crystal; symmetry; case; measured; theory; remark; result
H3AlSe3; P212121; -; -; PBE; -; formation energy -0.24 eV/atom
Sr3MgFe2O6; P4/mmm; -; -; r²SCAN+rVV10; -; volume 13.5 Å³/atom
marcasite-type RuP2; -; -; optical gap 0.8 eV (single crystal, 298 K, contains 0.85 wt% Sn from flux, optical absorption edge); PBEsol; -; calculated band gap 0.44 eV
InGa2AlO6; R3; -; -; HSE06@PBE; -; calculated smallest direct gap 4.556 eV
AsI3; R-3; -; volume 40.19 Å³/atom (diffraction); r²SCAN+D3(BJ); -; volume 38.6 Å³/atom
CdI2-type MnI2; -; -; -; LDA+U; not the ground state; lowest optical phonon at the zone centre (negative if imaginary) 68.76 cm⁻¹
LaZrBr2; -; two-dimensional structure, biaxially strained in plane by +1.2%; -; PBEsol; doubtful; work function 4.27 eV
HfSnO4; P21/c; +1% uniaxial strain along [001]; -; SevenNet-l3i5 (machine-learned potential); -; "energy relative to the unstrained cell 0.630 meV/atom; uniaxial stress, positive in tension 1.603 GPa"
rutile VO2; P42/mnm; +1% biaxial strain in the (001) plane; "unstrained VO2 (C4 (rutile type), P42/mnm): density 4.65 g/cm³; unstrained VO2 (tetragonal, P42/mnm): a = 4.549 Å"; r2SCAN; doubtful; "lattice constant a 4.616 Å; lattice constant c 2.751 Å; density 4.700 g/cm³; mean distance to the nearest neighbour 1.905 Å; shortest distance from O to its first shell of neighbours 1.905 Å; longest distance from O to its first shell of neighbours 1.946 Å"
LiPt4Au2Cd; Pmmm; -; -; PBE; -; lowest optical phonon at the zone centre (negative if imaginary) 50.61 cm⁻¹
Ge3Hf3N8; Cc; -; -; PBE; doubtful; formation energy -0.69 eV/atom
ZrMoS4; P-6m2; biaxially strained by +3% in the (0001) plane, cell otherwise fixed; -; rev-vdW-DF2; -; "mean distance to the nearest neighbour 2.524 Å; shortest distance from Zr to its first shell of neighbours 2.560 Å; longest distance from Zr to its first shell of neighbours 2.560 Å"